Simulation summary

Task: estimate the DFT-PBEsol result for Mn1 Pt7 Si2 (space group No. 139) (-1% uniaxial strain along [001]).
Answer: density of states within about 0.2 eV of the Fermi level 0.439 states/eV per atom, spin polarisation near the Fermi level 10.06 %, largest spin moment on one atom 3.748 μB, energy relative to the unstrained cell 1.062 meV/atom and uniaxial stress, positive in tension -1.962 GPa

Q: What does r2SCAN+SOC give for Ag1 Cu3 (space group No. 221) (on the lattice of Pt3Ag)?
A: The density of states within about 0.2 eV of the Fermi level is 0.357 states/eV per atom.

Task: estimate the MEAM (force field) result for Co7 Fe1 (space group No. 65).
Answer: volume 11 Å³/atom

Q: What does DFT (r2SCAN) give for Ir3 Sr1 Zn2 (space group No. 191)?
A: The volume is 18 Å³/atom.

Q: What does DFT (LDA) give for CsBaP (space group P4/nmm)?
A: The lowest optical phonon at the zone centre (negative if imaginary) is 26.66 cm⁻¹.

Q: What does MACE-MPA-0 (machine-learned potential) give for Cu2 Mg1 Se4 Ti1 (space group No. 82) (remark: without LO-TO splitting)?
A: The top optical phonon is 291 cm-1.

Task: estimate the SCAN result for Ba1 La1 O6 Ti2 (space group No. 123) (at 10 GPa).
Answer: density of states within about 0.2 eV of the Fermi level 0.254 states/eV per atom

Task: estimate the DFT-PBEsol result for Ga8Si3GeO4 (space group C2) (-1.5% biaxial strain in the (100) plane).
Answer: volume 16 Å³/atom

Q: What does DFT (r2SCAN) give for HfTiZr2O2 (space group P1)?
A: The longest distance from Zr to its first shell of neighbours is 2.375 Å.

Task: estimate the rev-vdW-DF2 result for 1T-VS2 (space group P-3m1) (-0.5% biaxial strain in the (10-10) plane).
Answer: density of states within about 0.2 eV of the Fermi level 0.719 states/eV per atom, mean Fermi velocity 3.205 10⁵ m/s, energy relative to the unstrained cell 0.413 meV/atom and mean in-plane stress, positive in tension -0.656 GPa

Q: What does DD-r2SCANH give for Mn1 Rb1 Sb1 (space group No. 129)?
A: The computed smallest direct gap is 1.668 eV and the largest spin moment on one atom is 4.237 μB.
In the lab, Mn1 Rb1 Sb1 (P4/nmm) shows an ordered moment of 4.22 μB (for Mn, at 9.9 K, by neutron diffraction).

Q: What does DFT-PBEsol give for Cl8 Cs2 Hg2 Pd1 (space group No. 12)?
A: The energy of formation is -1.1 eV/atom.

Q: What does DFT (r2SCAN) give for C1 Ge6 Si5 (space group No. 156) (+0.75% uniaxial strain along [0001])?
A: The volume is 20 Å³/atom.

Task: estimate the DFT (LDA) result for Mg2 Ni1 O4 (space group No. 65) (remark: doubtful).
Answer: mean electron mass 1.07 m_e

Task: estimate the hybrid DFT (HSE06) result for Ag2 Ge1 O4 Sr1 (space group No. 23).
Answer: computed band gap 1.1 eV

Q: What does DFT-PBEsol give for Fe5 Mn1 Pt4 (space group No. 47)?
A: The energy of formation is -0.1 eV/atom.

Task: estimate the hybrid DFT (HSE06) result for B4 Cr2 In1 V1 (space group No. 47).
Answer: energy of formation -0.2 eV/atom

Q: What does r2SCANh give for Be1 Pb1 Se4 Zn2 (space group No. 156)?
A: The computed smallest direct gap is 1.992 eV.

Q: What does DFT-PBEsol give for Pd5 Ti3 (space group No. 123)?
A: The density of states within about 0.2 eV of the Fermi level is 0.667 states/eV per atom.

Q: What does hybrid DFT (HSE06) give for CoPd2PtS6 (space group R-3)?
A: The computed band gap is 0.0 eV.

Task: estimate the DFT-PBEsol result for Bi2 S2 Se1 (space group No. 58) (remark: doubtful).
Answer: hole mass (harmonic mean over directions) 0.219 m_e

Q: What does r2SCAN-L give for Ga1 Ir2 W1 (space group No. 123)?
A: The volume is 15 Å³/atom.

Task: estimate the hybrid DFT (HSE06) result for O3 Ru1 V1 (space group No. 148) (remark: doubtful).
Answer: largest spin moment on one atom 1.810 μB

Q: What does GFN1-xTB (tight binding) give for indium nitride (InN) (space group No. 216)?
A: The volume is 17 Å³/atom.
As measured, InN (P63mc) has a volume of 15.39 Å³/atom (diffraction).